Compound; Space group; System; Functional; Remark; Result; measured
AlCd3; #123; -; SCAN; doubtful; mean Fermi speed 13.08 10⁵ m/s; -
TlCdAg2; #25; uniaxially strained by -1% along [100]; PBE; -; computed band gap E_g 0.00 eV; -
PtSe2; -; ultrathin sheet, ε_biax = -2% in plane; GFN1-xTB (tight binding); -; frequency of the lowest Γ-point optical mode (negative values denote imaginary frequencies) 144.2 cm-1; -
CuPt-ordered In0.5Ga0.5As; -; ε_biax = +3% in the (0001) plane; r²SCAN+D3(BJ); -; "E(ε) − E(0) 18.52 meV/atom; mean in-plane stress (negative in compression) 3.761 GPa"; -
NbTiS4; #65; -; PBE; -; heat of formation -1.20 eV per atom; -
TiGeO4; #30; -; SCAN; doubtful: it includes the strain energy of another functional's geometry; heat of formation -2.60 eV per atom; -
NiAs-type PtSb; P63/mmc; started as P63/mmc; PET-MAD-S 1.6 (machine-learned potential); -; mean atomic volume 20.9 Å³ per atom; volume = 20.10 Å³/atom (diffraction)
YCl; -; ultrathin sheet, ε_biax = -1.2% in plane; PBEsol; -; "density of electronic states g(E) within roughly 0.2 eV on either side of the Fermi level 1.444 states/eV per atom; E(ε) − E(0) 1.812 meV/atom; mean in-plane stress (σ_xx + σ_yy)/2 (negative in compression) -1.042 N/m"; -